Simulation summary

Compound	Space group	System	Method	Remark	Result	observed
Sc₅InN₆	#10	uniaxial strain ε = -2% along [010]	r2SCAN	-	lowest zone-centre optic mode frequency (negative when imaginary) 133.8 cm^-1	-
HfSiO₄	#166	-	PBE	-	length of lattice vector a 5.551 Å; c 30.57 Å; mass density 3.305 g/cm3; average nearest-neighbor distance 1.748 Å	HfSiO4 (zircon type (hafnon), I41/amd): density 6.97 g/cm³ (synthetic)
hcp Fe	P63/mmc	-	PW91	doubtful	atomic volume 10 Å3/atom	Fe (Im-3m): volume 11.73 Å³/atom (diffraction)
Sc₂GaN₃	#164	uniaxial strain ε = -2.4% along [112̄0]	PBEsol	-	length of lattice vector a 3.131 Å; c 7.536 Å; mass density 5.326 g/cm3; average nearest-neighbor distance 2.154 Å; shortest bond length from N to its first coordination sphere 2.113 Å; longest N bond length in the first coordination shell 2.246 Å	-
Al₅P₃As₂	#160	-	GFN1-xTB (tight binding)	without LO-TO splitting	highest-frequency Γ mode without LO–TO splitting 426 cm^-1	-
MoSnS₄	#12	-	rev-vdW-DF2	-	DOS within ~0.2 eV of EF 0.422 states/eV per atom	-
ZrSiGeO₆	#3	-	PBE	-	heat of formation -2.5 eV atom⁻¹	-
NiAs₂V₂O₈	#14	-	r2SCAN	-	net magnetic moment μ 0.0 Bohr magnetons per atom	-
Si2CGe	P-4m2	-	PBEsol	-	length of lattice vector a 3.411 Å; c 5.116 Å; mass density 3.927 g/cm3; average nearest-neighbor distance 2.058 Å	-
HfZrO₄	#12	-	r2SCAN	doubtful: it includes the strain energy of another functional's geometry	heat of formation -3.7 eV atom⁻¹	-
GaAlSb₂	#156	-	LDA	-	length of lattice vector a 4.295 Å; c 7.085 Å; mass density 4.991 g/cm3; average nearest-neighbor distance 2.634 Å	-
Ni₂W₃	#71	-	PET-OMat-S (machine-learned potential)	-	bulk modulus 241 GPa	-
hcp Mo	-	-	PBE	-	atomic volume 16 Å3/atom	Mo (Im-3m): volume 15.59 Å³/atom (diffraction)
VPdTe₂S₂	#10	-	PBEsol	-	atomic volume 21 Å3/atom	-
PbTi₂HfS₆	#123	-	r2SCAN	doubtful	DOS within ~0.2 eV of EF 0.501 states/eV per atom	-
LaFeAl₂O₆	#225	-	PET-OMat-S (machine-learned potential)	not the ground state; without LO-TO splitting	highest-frequency Γ mode without LO–TO splitting 792 cm^-1	-
body-centered cubic Au	-	-	PBEsol	-	atomic volume 17 Å3/atom	Au (Fm-3m): volume 16.88 Å³/atom (293 K, diffraction)
wurtzite InP	P63mc	-	r2SCAN	-	atomic volume 26 Å3/atom	InP (F-43m): volume 25.03 Å³/atom (diffraction)
SiGe	#8	uniaxial strain ε = -1.5% along [100]	GFN1-xTB (tight binding)	-	strain energy 1.598 meV atom⁻¹; uniaxial stress (tension positive) -1.469 GPa	-
VSi	#225	-	LDA	-	atomic volume 14 Å3/atom	-
Ru₄Ge₃Si	#146	ε_biax = -0.5% in the (0001) plane	PBE	-	atomic volume 14 Å3/atom	-
Cd3SiO5	P4/nmm	-	HSE06@PBE	-	computed minimum direct band gap 2.342 eV	-
Pt3Zn3Sn2	Pmm2	-	PBE	doubtful: it includes the strain energy of another functional's geometry	heat of formation -0.3 eV atom⁻¹	-
In₃As₂Sb	#8	-	SevenNet-0 (machine-learned potential)	-	modulus of rigidity (Hill average) 13.68 GPa; Young's modulus (Voigt–Reuss–Hill average) 36.81 GPa; Hill-averaged Poisson ratio 0.345; empirically predicted hardness HV 2.066 GPa; longitudinal sound speed in the polycrystalline material 3.285 km/s; polycrystalline transverse sound velocity 1.598 km/s	-